DFT results

AlB2 [P6/mmm] was studied in DFT (r2SCAN), where its lattice parameter a equals 2.994 Å, its c lattice constant equals 3.259 Å, its crystallographic density Dx equals 3.190 g/cm3, its avg. NN distance rNN equals 1.944 Å and its average distance d_avg from Al to the 12 nearest atoms equals 2.376 Å. In experiments on it, a = 3.005, c = 3.25 Å (hexagonal) and the density is 3.19 g/cm³ (hexagonal, X-ray). H6 Na1 Ru1 Y1 [F4̄3m] was studied in DFT (r2SCAN), where its lattice parameter a equals 6.994 Å, its crystallographic density Dx equals 4.253 g/cm3, its avg. NN distance rNN equals 1.869 Å, its min. Na–1NN distance equals 2.473 Å and its maximum first-shell Na–neighbour separation r_max equals 2.473 Å. Within DFT (r2SCAN), Cl6 Cs1 Pb1 Tl1 [P312] ((112̄0) in-plane biaxial strain of +1%) is found to have a lattice parameter a of 7.287 Å, a c lattice constant of 7.603 Å, a crystallographic density Dx of 3.638 g/cm3, an avg. NN distance rNN of 2.748 Å, a min. Pb–1NN distance of 2.893 Å and a maximum first-shell Pb–neighbour separation r_max of 2.914 Å. fergusonite LuNbO4 [C2/c] (+0.8% uniaxial strain along [100]) was studied in DFT (r2SCAN), where its lattice parameter a equals 7.070 Å, its length of lattice vector b equals 10.82 Å, its c lattice constant equals 5.068 Å, its crystallographic density Dx equals 7.731 g/cm3, its avg. NN distance rNN equals 1.945 Å and its min. Lu–1NN distance equals 2.278 Å. As measured, LuNbO4 (C2/c) has a = 6.981, b = 10.827, c = 5.041 Å (single crystal, single-crystal X-ray diffraction, on the paper's own axes). Br2 Ga1 I1 [C2/m] (at 4 GPa) was studied in HSE06+D3, where its lattice parameter a equals 11.85 Å, its length of lattice vector b equals 7.005 Å, its c lattice constant equals 7.050 Å, its crystallographic density Dx equals 4.877 g/cm3, its avg. NN distance rNN equals 2.348 Å and its min. Br–1NN distance equals 2.255 Å. In2 N3 Sc1 [P3̄m1] was studied in DFT (r2SCAN), where its lattice parameter a equals 3.275 Å, its c lattice constant equals 7.924 Å, its crystallographic density Dx equals 7.143 g/cm3, its avg. NN distance rNN equals 2.295 Å, its min. N–1NN distance equals 2.265 Å and its maximum first-shell N–neighbour separation r_max equals 2.330 Å. Within DFT (r2SCAN), Mg2 Se1 Te1 [P4/mmm] is found to have a lattice parameter a of 4.054 Å, a c lattice constant of 5.711 Å, a crystallographic density Dx of 4.515 g/cm3 and an avg. NN distance rNN of 2.855 Å. B3 beryllium selenide was studied in DFT (r2SCAN), where its lattice parameter a equals 5.162 Å, its crystallographic density Dx equals 4.248 g/cm3, its avg. NN distance rNN equals 2.235 Å and its average distance d_avg from Be to the 4 nearest atoms equals 2.235 Å. In the lab, it shows a = 5.13 Å (sphalerite) and a density of 4.315 g/cm³ (sphalerite).